DFT results

Cd₇SSeTe₅ in Cm
functional: PET-MAD-S 1.6 (machine-learned potential)
volume: 32.7 Å³ per atom

33R-SiC in R3m
functional: GGA-PBEsol
electron effective mass: 0.48 electron masses
expt.: SiC (α, wurtzite, P63mc): electron mass = 0.6 m_e

S in Pm3̄m, +1% [111] uniaxial strain
functional: PET-OMat-S (machine-learned potential)
volume: 17.3 Å³ per atom
expt.: unstrained S (Fddd): volume = 25.78 Å³/atom (diffraction)

GeSi in P2₁/m, (001) biaxial strain, ε = -2%
functional: r2SCAN meta-GGA
hole mass (harmonic mean over directions): 0.172 m_e
energy relative to the unstrained cell: 10.88 meV/atom
mean in-plane stress, positive in tension: -4.175 GPa

VPtSi in F-43m
functional: GGA-PBEsol
volume: 15.9 Å³ per atom

Sb2Te3, sheet, +1.5% biaxial strain in its plane
functional: PBE+D3(BJ)
electron affinity: 4.36 eV

Cs₃MnO₃ in P2₁/c
functional: PBE+U
formation energy: -1.65 eV per atom

Cd₄KP₃ in R3̄m, (0001) biaxial strain, ε = +3%
functional: PET-OMAD-S (machine-learned potential)
remark: without LO-TO splitting
highest zone-center phonon: 276 cm⁻¹

Cs2GeI6 in Fm-3m, -3.6% uniaxial strain along [110], other dimensions held
functional: SevenNet-0 (machine-learned potential)
lowest optical phonon at the zone centre (negative if imaginary): 16.71 cm⁻¹

Sr2PbSnO6 in Fm-3m
functional: DFT-LDA
volume: 14.1 Å³ per atom

Al₄TiW in Amm2
functional: DFT-LDA
volume: 14.8 Å³ per atom

TiTa2NbO8 in Cmm2
functional: GGA-PBE
formation energy: -2.73 eV per atom

epsilon-CoSi, -1% [001] uniaxial strain
functional: MACE-MPA-0 (machine-learned potential)
remark: without LO-TO splitting
highest zone-center phonon: 420 cm⁻¹
expt.: unstrained CoSi (P213): highest zone-centre phonon = 420 cm⁻¹ (single crystal, infrared reflectivity)

Sn2GeSi3N8 in Pm, -1.2% uniaxial strain along [001]
functional: r2SCAN meta-GGA
remark: doubtful
hole mass (harmonic mean over directions): 2.178 m_e

CoNiO₂ in R3̄m, (0001) biaxial strain, ε = +2.25%
functional: GGA-PBEsol
energy relative to the unstrained cell: 8.638 meV/atom
mean in-plane stress, positive in tension: 6.676 GPa

HfWN2 in P-6m2, +2.4% biaxial strain in the (0001) plane
functional: GGA-PBEsol
density of states within about 0.2 eV of the Fermi level: 0.400 states/eV per atom
mean Fermi velocity: 3.018 10⁵ m/s

AsMn₂O₆P, 2D sheet
functional: GGA-PBEsol
remark: not the ground state
hole mass (harmonic mean over directions): 1.239 m_e
largest spin moment on one atom: 4.404 μB

B1 InN, (001) biaxial strain, ε = +0.8%
functional: GGA-PBEsol
energy relative to the unstrained cell: 1.270 meV/atom
mean in-plane stress, positive in tension: 2.202 GPa

CuO₂ in Cmcm
functional: GGA-PBEsol
remark: doubtful: it includes the strain energy of another functional's geometry
formation energy: -0.10 eV per atom

LiAlBr4 in P-4m2
functional: PBE+D3(BJ)
formation energy: -1.18 eV per atom

LuTaO4 in P-4m2, at 4.5 GPa
functional: GGA-PBEsol
lattice constant a: 3.508 Å
lattice constant c: 5.171 Å
density: 10.96 g/cm³
mean distance to the nearest neighbour: 2.065 Å
mean distance from the Lu site to its 8 nearest neighbours: 2.247 Å
expt.: LuTaO4 (phase not stated) at ambient pressure: density = 9.75 g/cm³

AlO₄Ta in C2/m, +4.5% strain along the [010] axis, no transverse cell relaxation
functional: HSE06@PBE
theoretical band gap: 5.80 eV

S₃SeSnTi in P3m1
functional: DFT-LDA
remark: without LO-TO splitting
highest zone-center phonon: 368 cm⁻¹

graphite (C) in P63/mmc
functional: WC
theoretical band gap: 0.00 eV
expt.: band gap = 0.0 eV (graphite, 0 K)